Calculated properties

| formula | symmetry | case | functional | remark | result | experiment |
|---|---|---|---|---|---|---|
| orthorhombic barium bismuth indium sulfide (Ba2BiInS5) | Cmc2_1, orthorhombic | - | r²SCAN | - | mean atomic volume 27.7 A^3/atom | volume 27.36 Å³/atom (293 K, diffraction) |
| rhombohedral Sr2AsI | R-3m, rhombohedral | - | HISS | - | compression modulus 29 GPa | - |
| cubic Fe-Pt compound Fe3Pt | Pm-3n, cubic | ferromagnetic alignment | AM05 | - | net magnetic moment μ 2.11 Bohr magnetons per atom | Fe3Pt (Cu3Au (L1_2) type, ordered, Pm-3m): saturation moment per atom 2.2 μB (extrapolated to 0 K, magnetization) |
| orthorhombic lead ruthenium oxide (PbRuO3) | Pnma, orthorhombic | under 2 GPa | HSE | doubtful | mean atomic volume 12.1 A^3/atom | - |
| cubic chromium tungsten silicide (Cr6WSi) | Pm-3, cubic | - | SevenNet-0 (machine-learned potential) | - | polycrystalline longitudinal sound velocity 5.880 km s⁻¹; shear sound speed (polycrystalline) 2.493 km s⁻¹; Debye temperature from elastic constants 361.8 K | - |
| SrPbCr2O8 | I-4m2 | - | SCAN+rVV10 | - | average electron effective mass 1.98 m_0 | - |
| Ti3Nb3Au2 | R32 | - | HSE | - | computed bandgap energy 0.00 eV | - |
| trigonal SrRuTeO6 | P-31m, trigonal | - | GGA-PBEsol | - | energy relative to the P312 ordering 116.4 meV per atom | - |